## delafossite copper aluminum dioxide [R-3m, no. 166]
r2SCAN+rVV10 results
energy of formation: -2.38 eV/atom

## In2B4NSb5 [P3m1, no. 156]
DFT (LDA) results
energy of formation: 0.49 eV/atom

## Ni3Zr [Pm-3m, no. 221]
DFT (LDA) results
energy of formation: -0.47 eV/atom

## NaTl-type GaLi
PET-OMAD-S (machine-learned potential) results
energy of formation: -0.34 eV/atom
experiment: formation enthalpy -69 kJ/mol (by direct reaction calorimetry)

## CdSnP2 [R3m]
PET-OMAD-S (machine-learned potential) results
energy of formation: -0.02 eV/atom
experiment: CdSnP2 (I-42d): formation enthalpy -89.8 kJ/mol, or -0.233 eV/atom

## Ti4HfCN4 [R3m]
PET-OMat-S (machine-learned potential) results
energy of formation: -1.61 eV/atom

## InNiCoZr2 [Cmmm, no. 65]
vdW-DF2 results
remark: doubtful: it includes the strain energy of another functional's geometry
energy of formation: -0.27 eV/atom

## Zn4Sc [I4/mmm, no. 139]
PW91 results
remark: doubtful: it includes the strain energy of another functional's geometry
energy of formation: -0.19 eV/atom

## CdSiMoO6 [P312, no. 149]
BLYP results
energy of formation: -2.02 eV/atom

## ordered Cd0.2Zn0.8O [Cm, no. 8]
DFT-PBEsol results
energy of formation: -1.38 eV/atom

## PtAg2H4 [I4/mmm, no. 139]
DFT-r2SCAN results
remark: doubtful: it includes the strain energy of another functional's geometry
energy of formation: 0.10 eV/atom

## Zr2TaP3 [I4/mmm, no. 139]
revTPSS results
remark: doubtful: it includes the strain energy of another functional's geometry
energy of formation: -1.08 eV/atom